Computed values

At the MN15 level, rhombohedral KNbO3 shows an atomic volume of 12.7 Å3/atom. In experiments on KNbO3 (P4mm), the volume is 12.98 Å³/atom (diffraction).
At the MACE-MPA-0 (machine-learned potential) level, Li2SOH2 [Pm] shows an atomic volume of 12.3 Å3/atom.
At the r²SCAN level, Au3Ba8Cu3Zn2 [Fmm2, No. 42] (ordered Fmm2 structure with 25% unlike-atom pairs) shows an atomic volume of 34.0 Å3/atom.
At the PBEsol level, MnSn6 [Cmcm, No. 63] shows an atomic volume of 24.0 Å3/atom.
According to WC, ordered NiMoSi1.5Ge0.5 [P4mm, No. 99] has an atomic volume of 12.9 Å3/atom.
According to r²SCAN, Cu3In8Ir [Pm-3m, No. 221] has an atomic volume of 21.0 Å3/atom.
According to HSE06, TiPdGe [P-6m2] has an atomic volume of 15.2 Å3/atom. Measurements on TiPdGe (P-62m) find a volume of 15.52 Å³/atom (293 K, diffraction).
At the PBEsol level, KLi2AcBi2 [P-3m1] shows an atomic volume of 30.8 Å3/atom.
According to LDA, Li5RuO4 [C2/m] has an atomic volume of 9.7 Å3/atom.
According to PET-OMat-S+D3(BJ) (machine-learned potential), Ga2AlSb3 [Cm] has an atomic volume of 28.9 Å3/atom.
At the PBEsol level, InNi6Sb [P4/mmm, No. 123] shows an atomic volume of 12.4 Å3/atom.
According to r²SCAN, Cl6K2NaY [R-3, No. 148] has an atomic volume of 28.8 Å3/atom.
According to rVV10, C18H4F4N4S4 [P-1] (at 2 GPa) (remark: doubtful: the cell isn't fully relaxed) has an atomic volume of 10.9 Å3/atom. As measured, C18H4F4N4S4 (P-1) at ambient pressure has a volume of 12.15 Å³/atom (93 K, diffraction).
According to SevenNet-0 (machine-learned potential), CuNiY [Pmma, No. 51] (+2% biaxial strain parallel to (100)) (remark: doubtful: it relaxed to a cell whose proportions differ from the given one's by over 8%) has an atomic volume of 17.7 Å3/atom.
At the SevenNet-0+D3(BJ) (machine-learned potential) level, C10H8N2S2 [P2_1/c, No. 14] (at a pressure of 4 GPa) shows an atomic volume of 8.4 Å3/atom. In experiments on C10H8N2S2 (P21/c) at ambient pressure, the volume is 10.94 Å³/atom (153 K, diffraction).
At the r²SCAN level, CuMoRu [I4mm, No. 107] shows an atomic volume of 13.7 Å3/atom.